Simulation summary

With MS0, we obtain for MgSc2ZrO6 (No. 146) (remark: doubtful) a hole mass (harmonic mean over directions) of 3.066 m_e.
Calculations on Au2ZnSiS4 (No. 82) with PET-MAD-S 1.6 (machine-learned potential) yield a formation energy of -0.43 eV/atom.
With MEAM (force field), we obtain for MnFe4Ni3 (No. 5) a volume of 11.7 Å³/atom.
With PET-OMat-S (machine-learned potential), we obtain for LaZn3Al (No. 107) ([110] axis strained uniaxially by -0.8%) an energy relative to the unstrained cell of 0.287 meV/atom and a uniaxial stress, positive in tension of -0.589 GPa.
Calculations on Ba4PTe2Br (I4/mmm) with HSE yield a bulk modulus of 29 GPa.
Calculations on ZrNbSiGe (No. 47) with GGA-PBEsol yield a volume of 17.0 Å³/atom.
With r2SCAN50, we obtain for CsB3S5 (P1) a theoretical smallest direct gap of 6.193 eV.
With r2SCAN+D3(BJ), we obtain for FeNiSe (No. 164) a volume of 15.6 Å³/atom.
Calculations on ordered Mg0.25Hg0.75S0.25Te0.75 (No. 160) with GGA-PBEsol yield a formation energy of -0.28 eV/atom.
With HSE, we obtain for LaRuSi2 (No. 63) (remark: doubtful: it includes the strain energy of another functional's geometry) a formation energy of -0.95 eV/atom.
Calculations on LuVAsO (No. 51) with GGA-PBEsol yield an elastic Debye temperature of 211.6 K.
With r²SCAN, we obtain for D019 WIr3 (biaxial ε_∥ = -1.6%, (11-20) plane) a lattice constant c of 4.334 Å, a density of 22.18 g/cm³, a mean distance to the nearest neighbour of 2.680 Å, a shortest distance from W to its first shell of neighbours of 2.681 Å, a longest distance from W to its first shell of neighbours of 2.793 Å and a strain normal to the (11-20) plane of 1.198 %. As measured, unstrained WIr3 (P63/mmc) has a = 5.496, c = 4.39 Å (diffraction).
With HSE, we obtain for MgYRh2Sn2 (P-3m1) a volume of 19.9 Å³/atom.
With r²SCAN, we obtain for UNi4Zn (No. 216) (biaxial ε_∥ = +2.4%, (001) plane) a volume of 13.3 Å³/atom.
Calculations on C3H5N9 (No. 2) with HSE06+D3 yield a lattice constant a of 4.888 Å, a lattice constant b of 5.880 Å, a lattice constant c of 12.11 Å, a density of 1.661 g/cm³, a mean distance to the nearest neighbour of 1.186 Å and a shortest distance from H to its first shell of neighbours of 1.017 Å.
Calculations on V2Pt3 (No. 71) (biaxial ε_∥ = -1.5%, (100) plane) with GGA-PBEsol yield a theoretical band gap of 0.00 eV.
Calculations on VCo3Pd2 (No. 12) (lattice fixed to that of VCo3Ni2) with r²SCAN (remark: doubtful) yield a theoretical band gap of 0.00 eV.
With HSE, we obtain for lithium aluminate (No. 194) (under 12 GPa) a change in volume of -6.754 %.
Calculations on a two-dimensional crystal of scandium chloride with GGA-PBEsol yield an electron affinity of 4.24 eV.
Calculations on ZrTi2S3Se3 (Cm) with rev-vdW-DF2 yield a density of states within about 0.2 eV of the Fermi level of 0.210 states/eV per atom.
Calculations on CoPd4Zn (P4/mmm) (at 6 GPa) with HSE yield a theoretical band gap of 0.00 eV.
Calculations on AgCuF6 (P312) with GGA-PBEsol yield a volume of 12.0 Å³/atom.
With PBE+U, we obtain for ScCo2NbO6 (No. 146) a largest spin moment on one atom of 2.710 μB.
With TPSS, we obtain for LiCu2F6 (No. 150) (remark: doubtful: it includes the strain energy of another functional's geometry) a formation energy of -1.73 eV/atom.